First-principles data

With DFT-PBEsol, we obtain for Y4AsP2Sb (Cmmm) an E_f of -1.49 eV/atom.

Calculations on α-RbN3 (I4/mcm) with evGW0@PBEsol yield a calculated max. energy gap near E_F of 7.129 eV and a calculated gap between the highest occupied and lowest unoccupied levels of 7.129 eV.

With DFT-r2SCAN, we obtain for Sb_Se (site 4 of 6) in a sheet of ordered Hf0.8Zr0.2S0.8Se1.2 (16.7% Sb-doped) (remark: doubtful) a cell spin magnetic moment of 0.278 μB and a largest local spin magnetic moment μ_spin of 0.117 μB.

Calculations on a nanosheet of MgBi2F12 (P-1, No. 2) (1L nanosheet) with HSE06+D3 yield a calculated min. direct gap of 4.981 eV.

With OFR2, we obtain for Sb4P3Se (Pm, No. 6) a DOS near E_F (about ±0.4 eV) of 0.372 states/eV per atom.

Calculations on Ge substituting for N (4-fold site) in LaTaN2O (Fmm2) (1 in 12) with PET-OMAD-S (machine-learned potential) yield an energy of substitution of 3.03 eV.

With r²SCAN+D3(BJ)-ATM, we obtain for AgIn2AsSe2(100) surface (I-4m2, No. 119) (film 6.4 angstroms in thickness) a surface energy per unit area of 0.61 J/m^2.

With PBEsol+DMFT, we obtain for NbNi2Al(10-10) surface (P6_3/mmc, No. 194) (film 10.4 angstroms in thickness) a long-time d-shell moment in the paramagnet (maximum over sites) of 0.389 μB, a maximum instantaneous local moment of a d shell of 1.857 μB and a quasiparticle mass enhancement of 1.293.

Calculations on GeSe (R-3m, No. 166) with rVV10 yield a unit-cell edge length a of 3.859 Å, a c of 23.54 Å, a mass density of 4.976 g/cm^3, an average nearest-neighbor distance of 2.609 Å and a mean nearest-neighbour (NN) distance of selenium for a coordination number of 3 of 2.609 Å. In experiments on GeSe (orthorhombic, Pnma), the density is 5.529 g/cm³.

Calculations on a thin (110)-oriented layer of TiNiGe (slab thickness of about 8 Å, indexed in the ordered cell, Ge atoms nearest the surface replaced with Si) with DFT-PBEsol yield an average nearest-neighbor distance of 2.342 Å, a thickness d from the bottommost to the topmost atom of 5.863 Å and a nearest-neighbor distance between a substituted site and the rest of the film of 2.325 Å.

With PBEsol+DMFT, we obtain for Hg6Zn11FeSe18 (P31m, No. 157) a long-time d-shell moment in the paramagnet (maximum over sites) of 3.855 μB and a maximum instantaneous local moment of a d shell of 3.884 μB.

With DFT-PBEsol, we obtain for Cd_Hg in AgCuHgGeSe4 (I-4, No. 82) (1 of 4 replaced) an energy of substitution of -0.66 eV.

Calculations on Nb3Sb2Te5 (I-43m, No. 217) with optB86b-vdW yield a calculated max. energy gap near E_F of 0.853 eV and a calculated gap between the highest occupied and lowest unoccupied levels of 0.853 eV.

With DFT-HSE06, we obtain for O_i^{0} in ordered HfGe0.5Si0.5O4 (Cmmm, No. 65) (24-atom supercell) a calculated max. energy gap near E_F of 4.000 eV and a calculated gap between the highest occupied and lowest unoccupied levels of 4.000 eV.

With DFT-HSE06, we obtain for YTaO4(110) surface (Pmn2_1, No. 31) (film 9.7 angstroms in thickness) (remark: doubtful: the cells may differ in a second way, such as a distortion that only some of them made, so their differences needn't come from the stated change) a calculated min. direct gap of 4.680 eV. As measured, bulk YTaO4 (C2/c) has a band gap of 5.0 eV (transmittance).

With DFT-HSE06, we obtain for BaLa8Ir4(110) surface (C2/m, No. 12) (film 4.1 angstroms in thickness) (remark: doubtful: it includes the strain energy of another functional's geometry) a surface energy per unit area of 0.84 J/m^2.

Calculations on C_N in Ti2GaN (P6_3/mmc, No. 194) (25% C-doped) with DFT (LDA) yield a DOS near E_F (about ±0.4 eV) of 0.432 states/eV per atom.

Calculations on Au8In3 (C2/m, No. 12) with DFT-r2SCAN yield a unit-cell edge length a of 9.605 Å, a cell parameter along the b axis of 4.179 Å and a c of 10.44 Å.

With HSE03+SOC, we obtain for NbSeI(110) surface (F-43m, No. 216) (film 9.4 angstroms in thickness) a calculated energy gap of 0.24 eV.

Calculations on Np2Se5 (P42/nmc) with DFT-HSE06 yield a largest local spin magnetic moment μ_spin of 3.436 μB.

With r²SCAN+SOC, we obtain for La3CSb (P6_3/mmc, No. 194) a DOS near E_F (about ±0.2 eV) of 0.957 states/eV per atom.

With DFT-r2SCAN, we obtain for a neutral Zr vacancy (6-fold site) in Zr5TaGe4 (P4/m) (30-atom cell) a DOS near E_F (about ±0.4 eV) of 0.602 states/eV per atom.

Calculations on Ge4Si7C (R3, No. 146) with TASK yield a calculated max. energy gap near E_F of 0.569 eV and a calculated gap between the highest occupied and lowest unoccupied levels of 0.569 eV.

Calculations on Au4Al (I4/m, No. 87) with DFT-r2SCAN yield a V/N of 16.9 Å³ per atom. As measured, Au4Al (P213) has a volume of 16.59 Å³/atom (diffraction).